{"compound": "Ir4Pt5", "space_group": "I4/mmm, #139", "method": "r2SCAN+SOC", "density of states within about 0.2 eV of the Fermi energy [states/eV per atom]": 1.435}
{"compound": "VAu3", "space_group": "P4/nmm, #129", "system": "(101) face, t_film = 9.1 Å", "method": "r2SCAN-L", "density of states within about 0.2 eV of the Fermi energy [states/eV per atom]": 0.586}
{"compound": "Mg3Y2Au4", "space_group": "P-3m1", "system": "(10-10) surface, 8.2 Å film", "method": "optB88-vdW", "remark": "doubtful", "density of states within about 0.2 eV of the Fermi energy [states/eV per atom]": 0.593}
{"compound": "ScCo2ZnGe2", "space_group": "P-3m1", "method": "PBEsol", "density of states within about 0.2 eV of the Fermi energy [states/eV per atom]": 0.598, "Voigt–Reuss–Hill shear modulus [GPa]": 59.61, "Hill-averaged Young's modulus [GPa]": 155.7, "second-order elastic constant C11 [GPa]": 271.8, "second-order elastic constant C12 [GPa]": 112.5, "second-order elastic constant C13 [GPa]": 75.33}
{"compound": "Mg3TiRh4", "space_group": "R-3m, #166", "system": "(10-10) face, t_film = 5.0 Å", "method": "r2SCAN", "density of states within about 0.2 eV of the Fermi energy [states/eV per atom]": 0.517}
{"compound": "Zr2AlSi2", "system": "(100) slab, about 8 Å thick, orientation given in the ordered crystal's axes, with indium in place of the outermost aluminum", "method": "r2SCAN", "density of states within about 0.2 eV of the Fermi energy [states/eV per atom]": 0.573}
{"compound": "PdCu3", "space_group": "P6_3/mmc, #194", "system": "(10-10) face, t_film = 9.0 Å", "method": "HSE06", "density of states within about 0.2 eV of the Fermi energy [states/eV per atom]": 0.203}
{"compound": "ThIrAl", "space_group": "P-62m, #189", "method": "MS0", "density of states within about 0.2 eV of the Fermi energy [states/eV per atom]": 0.565}
{"compound": "CoPtNi3Al3", "space_group": "P4mm", "system": "(110) surface, 4.0 Å film", "method": "r2SCAN", "density of states within about 0.2 eV of the Fermi energy [states/eV per atom]": 0.682}
{"compound": "MgCu2Zn4", "space_group": "I4/mmm", "system": "(100) surface, 9.5 Å film", "method": "LDA", "remark": "doubtful", "density of states within about 0.2 eV of the Fermi energy [states/eV per atom]": 0.224}
{"compound": "PtPdTe4", "space_group": "C2/m, #12", "system": "(110) face, t_film = 11.9 Å", "method": "BEEF-vdW", "density of states within about 0.2 eV of the Fermi energy [states/eV per atom]": 0.468}
{"compound": "ScAlGe", "space_group": "Cmcm, #63", "system": "(100) face, t_film = 7.9 Å", "method": "PBEsol", "density of states within about 0.2 eV of the Fermi energy [states/eV per atom]": 0.487}
{"compound": "VMo", "space_group": "Pm-3m, #221", "system": "(110) face, t_film = 6.4 Å", "method": "HSE06", "density of states within about 0.2 eV of the Fermi energy [states/eV per atom]": 0.945}
{"compound": "ScNiAl", "space_group": "P-62m, #189", "method": "HSE06", "remark": "doubtful", "density of states within about 0.2 eV of the Fermi energy [states/eV per atom]": 0.539}
{"compound": "Hf3Rh2NiGa3", "space_group": "P-62m, #189", "system": "(10-10) face, t_film = 12.3 Å", "method": "r2SCAN+rVV10", "density of states within about 0.2 eV of the Fermi energy [states/eV per atom]": 0.541}
{"compound": "AgCu2", "space_group": "I4/mmm, #139", "system": "(101) face, t_film = 10.6 Å", "method": "r2SCAN", "density of states within about 0.2 eV of the Fermi energy [states/eV per atom]": 0.287}
{"compound": "Ti4RuPd", "space_group": "P4/mmm, #123", "method": "PBEsol", "density of states within about 0.2 eV of the Fermi energy [states/eV per atom]": 0.680}
{"compound": "Ti2Cu3Al", "space_group": "Cmmm", "method": "TASK", "density of states within about 0.2 eV of the Fermi energy [states/eV per atom]": 0.537, "spin polarisation near the Fermi level [%]": 20.83, "highest spin magnetic moment among all atomic sites [μB]": 0.816}
{"compound": "CoPd3", "space_group": "R-3m, #166", "method": "r2SCAN", "density of states within about 0.2 eV of the Fermi energy [states/eV per atom]": 0.868, "mean magnitude of the group velocity on the Fermi surface [10⁵ m/s]": 4.134, "spin polarisation near the Fermi level [%]": -59.57, "highest spin magnetic moment among all atomic sites [μB]": 2.188, "experiment": "CoPd3 (alloy, Fm-3m): ordered moment 2 μB (for Co, neutron diffuse scattering)"}
{"compound": "MAX-phase Ti2GaN", "system": "(10-10) face, t_film = 10.3 Å", "method": "PBEsol", "density of states within about 0.2 eV of the Fermi energy [states/eV per atom]": 0.733}
{"compound": "B19′ TiPd", "system": "(010) face, t_film = 9.0 Å", "method": "PBEsol", "density of states within about 0.2 eV of the Fermi energy [states/eV per atom]": 1.423}
{"compound": "Zr2IrZn", "space_group": "P2_1/m, #11", "system": "(010) face, t_film = 4.3 Å", "method": "SG4", "density of states within about 0.2 eV of the Fermi energy [states/eV per atom]": 0.895}
{"compound": "TiNbVIr", "space_group": "F-43m, #216", "method": "HSE12s", "density of states within about 0.2 eV of the Fermi energy [states/eV per atom]": 0.641, "mean magnitude of the group velocity on the Fermi surface [10⁵ m/s]": 4.491}
{"compound": "CaAuIn", "space_group": "Pnma, #62", "system": "(100) face, t_film = 7.3 Å", "method": "HSE06", "density of states within about 0.2 eV of the Fermi energy [states/eV per atom]": 0.482}